Simulation summary

Compound; Symmetry; System; Method; Result; measured
sodium calcium ruthenium oxide (NaCa3RuO6); R-3c, rhombohedral; -; DFT (r2SCAN); "ρ_calc 4.15 g cm⁻³; energy above the convex hull of competing phases -27 meV/atom; cohesive energy Ec 5.25 eV/atom"; -
TiNb2; C2/m; -; DFT (r2SCAN); "ρ_calc 7.31 g cm⁻³; energy above the convex hull of competing phases 53 meV/atom; cohesive energy Ec 5.80 eV/atom; DOS at EF 1.24 per eV per atom"; -
yttrium oxyorthogermanate (Y2GeO5); C2/c, monoclinic; -; hybrid DFT (HSE06); average volume per atom 14.2 A^3/atom; volume 14.09 Å³/atom (300 K, diffraction)
Mg-Ag-Hg compound MgAgHg; I4mm, tetragonal; -; DFT (r2SCAN); compression modulus 71 GPa; -
lanthanum palladium boride (La2Pd6B); R-3m, rhombohedral; -; DFT (r2SCAN); "elongation of the Wulff polyhedron 1; flatness of the equilibrium crystal habit 1.16; Wulff area ratio A_{hkl}/A_total for the dominant form 42 %; area-averaged γ of the equilibrium crystal shape (ECS) 1.102 J/m2; ΔEf (5 nm particle) -0.605 eV/atom; degree of sphericity of the equilibrium crystal habit 0.92"; -
fcc nickel; -; no spin; r2SCAN+rVV10; "ρ_calc 9.48 g cm⁻³; cohesive energy Ec 4.79 eV/atom; DOS at EF 3.385 per eV per atom"; "Ni (Fm-3m): density 8.9 g/cm³ (fibre); Ni (fcc, Fm-3m): cohesive energy 4.45 eV per atom (sublimation energy)"
Zr2CN; R-3m, rhombohedral; single bismuth impurity atom; DFT (r2SCAN); "Bi solution energy E_sol 4.87 eV; solution energy of Bi at the solubility limit 4.87 eV; change in supercell volume due to one Bi atom 8.5 Å³"; -
CsAsTeO6; Imma, orthorhombic; (011) facet; DFT (r2SCAN); surface energy σ 0.72 J/m2; -